Comparing methods with experiment: volume

Rb3PdH5 (P4/mbm). Calculations give 20.79 Å³/atom with GGA-PBE and 19.98 Å³/atom with r²SCAN. Measurements give 20.24 Å³/atom (diffraction).

Ag4GeO4 (P-1). Calculations give 14.55 Å³/atom with r²SCAN. In the lab it is 14.52 Å³/atom (diffraction).

NiC4O4·4H2O (C2/c). Calculations give 8.92 Å³/atom with r2SCAN+U+rVV10. Measurements give 9.29 Å³/atom (298 K, diffraction).

pyrite-type RhSe2. Calculations give 18.13 Å³/atom with PBE0, 18.45 Å³/atom with r²SCAN and 17.54 Å³/atom with DFT-LDA. Measurements give 17.84 Å³/atom (diffraction).

HoN (Fm-3m). Calculations give 14.49 Å³/atom with GGA-PBE, 14.25 Å³/atom with HSE and 13.64 Å³/atom with DFT-LDA. Measurements give 14.47 Å³/atom (diffraction) and 14.44 Å³/atom (diffraction).

SrP2O6 (P21/c). Calculations give 13.74 Å³/atom with r2SCAN0, 13.89 Å³/atom with r²SCAN and 14.14 Å³/atom with HSE. Experiment gives 13.76 Å³/atom (diffraction).

PbFCl-type PrOCl. Calculations give 19.05 Å³/atom with r²SCAN, 18.83 Å³/atom with GGA-PBE and 19.3 Å³/atom with PET-OMat-S (machine-learned potential). Measurements give 18.63 Å³/atom (diffraction).

MgCo6Ge6 (P6/mmm). Calculations give 12.67 Å³/atom with GGA-PBEsol, 13.19 Å³/atom with GGA-PBE and 12.78 Å³/atom with r²SCAN. In the lab it is 13.27 Å³/atom (diffraction).

ThAuSi (P-6m2). Calculations give 22.34 Å³/atom with GGA-PBE, 22.05 Å³/atom with r2SCAN+rVV10 and 22.28 Å³/atom with r²SCAN. In the lab it is 21.81 Å³/atom (diffraction).

C4H4O4Pb (P21/c). Calculations give 10.37 Å³/atom with r2SCAN+rVV10. Measurements give 10.92 Å³/atom (291 K, diffraction) and 10.44 Å³/atom (303 K, diffraction).

NaAlSi (P4/nmm). Calculations give 19.83 Å³/atom with DFT-LDA, 20.51 Å³/atom with GGA-PBEsol and 20.99 Å³/atom with GGA-PBE. In the lab it is 21.03 Å³/atom (diffraction).

calomel (HgCl). Calculations give 30.74 Å³/atom with HSE, 30.46 Å³/atom with PBE0 and 31.46 Å³/atom with GGA-PBE. Experiment gives 27.35 Å³/atom (diffraction) and 27.35 Å³/atom (diffraction).

double perovskite Ca2NiWO6. Calculations give 11.22 Å³/atom with GGA-PBEsol, 11.69 Å³/atom with GGA-PBE and 11.47 Å³/atom with HSE. Experiment gives 11.50 Å³/atom (diffraction).

C16H10HgN4O2 (P-1). Calculations give 10.3 Å³/atom with rVV10, 10.08 Å³/atom with r2SCAN+rVV10 and 10.54 Å³/atom with HSE06+D3. Experiment gives 10.44 Å³/atom (85 K, diffraction).

HfNBr (Pmmn). Calculations give 20.01 Å³/atom with DFT-LDA, 23.36 Å³/atom with HSE and 24.25 Å³/atom with GGA-PBE. Measurements give 21.12 Å³/atom (diffraction).

tetragonal PbTiO3 (P4mm). Calculations give 12.59 Å³/atom with GGA-PBEsol, 13.23 Å³/atom with r²SCAN and 12.08 Å³/atom with DFT-LDA. In the lab it is 12.66 Å³/atom (90 K, diffraction), 12.62 Å³/atom (298 K, diffraction), 12.63 Å³/atom (diffraction) and 12.68 Å³/atom (298 K, diffraction).